* K2ThCu2S4 (C2/m), +1% biaxial strain in the (100) plane: PBEsol E(ε) − E(0) 1.166 meV/atom, ⟨σ∥⟩ (tension positive) 0.817 GPa
* Cu3Au2Sn (C2/m), -3% biaxial strain in the (010) plane: PBEsol atomic volume 15.2 Å^3/atom
* LiBaSeH (P4/nmm): LDA formation enthalpy -1.17 eV per atom
* Cd4MgSe2Te3 (R3m): EV93 hole effective mass mh* harmonically averaged over directions 0.343 mₑ
* Sc2ZnTiO6 (R-3): HSE06 calculated band-gap energy 4.79 eV
* titanium orthosilicate (Pmc21): evGW0@PBEsol calculated band-gap energy 5.60 eV
* Fe2CoGa (F-43m): BEEF-vdW atomic volume 11.9 Å^3/atom [experiment: Fe2CoGa (Fm-3m): volume = 11.99 Å³/atom (diffraction)]
* SrNbNO2 (I4cm): PBEsol lowest Γ-point phonon frequency excluding acoustic modes (imaginary reported as negative) 95.37 cm^-1
* Ni2PdSi2 (P4/mbm): r2SCAN mean density of states in a window of roughly ±0.2 eV centred on EF 0.148 states/eV per atom
* La2Cu2GeAl (P-6m2): PET-OMat-S (machine-learned potential) (remark: without LO-TO splitting) top zone-centre optical mode 262 cm^-1
* LuScCu2O4 (P-3m1): r2SCAN lowest Γ-point phonon frequency excluding acoustic modes (imaginary reported as negative) 39.45 cm^-1, one-third of the trace of the high-frequency dielectric tensor 5.169, directionally averaged long-wavelength refractive index 2.273, birefringence n∥ − n⊥ relative to the optic axis -0.185
* CdGeN2 (I-42d), -0.8% biaxial strain in the (001) plane: r2SCAN atomic volume 13.1 Å^3/atom
* Ru3Zn2Ge (P2/m): SevenNet-l3i5 (machine-learned potential) atomic volume 14.1 Å^3/atom
* Be3ZnSe4 (P-43m), at 2.5 GPa: PET-OMat-S (machine-learned potential) (remark: without LO-TO splitting) top zone-centre optical mode 563 cm^-1
* PtBiTe (Pmn21): HSE06 mean density of states in a window of roughly ±0.2 eV centred on EF 0.425 states/eV per atom
* silicon carbide (C2/m), -2.4% uniaxial strain along [100]: GFN1-xTB (tight binding) E(ε) − E(0) 7.362 meV/atom, axial stress under uniaxial loading (tensile positive) -8.530 GPa
* Hf2SnSe4Te2 (P3m1): optB88-vdW (remark: doubtful: it includes the strain energy of another functional's geometry) formation enthalpy -0.88 eV per atom
* LaTaN2O (Pmc21): PBEsol electron effective mass m* 0.52 mₑ
* ordered Zr0.5Ti0.5Te2 (C2/m): rVV10 lowest Γ-point phonon frequency excluding acoustic modes (imaginary reported as negative) 46.93 cm^-1
* Li2PbGeS3Se (Cm), +2% biaxial strain in the (010) plane, other dimensions held: HSE06 calculated Eg^dir 3.018 eV
* In2GaAlP4 (I-4): PBEsol static dielectric constant ε0 12.8
* ZnHfO3 (R3c), +0.75% uniaxial strain along [1-100]: HSE06+BSE RI at 589 nm (incl. excitons) 2.173
* CsSrCO3F (P-6m2), +1.5% biaxial strain in the (11-20) plane, other dimensions held: HSE06 calculated band-gap energy 5.95 eV
* YZrLi2 (Fm-3m): rev-vdW-DF2 (remark: without LO-TO splitting) top zone-centre optical mode 357 cm^-1